With PET-OMAD-S (machine-learned potential), we obtain for Y2PdAg (Fm-3m) a mean atomic volume of 22 Å³ per atom. With r2SCAN, we obtain for CaCo2Si2 (I4/mmm, #139) a density of states within about 0.2 eV of the Fermi energy of 0.353 states/eV per atom. Calculations on Al5P2AsN2 (I-4m2, #119) (under an applied pressure of 1.5 GPa) with LDA yield a lowest zone-centre optic mode frequency (negative when imaginary) of 72.88 1/cm, an average ε_∞ of 8.082, a directionally averaged long-wavelength refractive index of 2.843 and a Δn (n_e − n_o) of 0.098. With WC, we obtain for benitoite-type BaSi4O9 a calculated band gap of 4.4 eV. With r2SCAN, we obtain for CO2 (C2) (-1% biaxial strain in the (001) plane) a maximum distance from O to its first-shell neighbors of 1.408 angstrom and a strain perpendicular to the (001) plane of 0.659 %. Calculations on Sn2S3 (C2/m, #12) with r2SCAN+rVV10 yield a mean atomic volume of 23 Å³ per atom. In the lab, Sn2S3 (Pnma) shows a volume of 23.28 Å³/atom (diffraction). With SevenNet-l3i5 (machine-learned potential), we obtain for Nb2Ta (C2/m) a maximum zone-centre phonon frequency ω_max of the modelled cell of 201.9 1/cm. With rSCAN, we obtain for BaAl2S4 (I422, #97) a calculated lowest direct bandgap of 4.243 eV. Measurements on BaAl2S4 (cubic, Pa-3) find a band gap of 4.1 eV. With r2SCAN, we obtain for Cu3Sn4 (C2/m, #12) a density of states within about 0.2 eV of the Fermi energy of 0.340 states/eV per atom. Calculations on L21 TaNi2Al ((001) plane strained biaxially by +1%, remaining dimensions unchanged) with PBEsol (remark: without LO-TO splitting) yield a highest phonon wavenumber at q = 0 (without LO–TO splitting) of 296 1/cm. With r2SCAN, we obtain for Ag2CdSnSe2Te2 (Fmm2, #42) a mean atomic volume of 31 Å³ per atom. With TASK, we obtain for fluorite CdF2 (-2.25% uniaxial deformation along [111]) a calculated band gap of 5.4 eV. In the lab, unstrained CdF2 (Fm-3m) shows a band gap of 8.0 eV (approximate).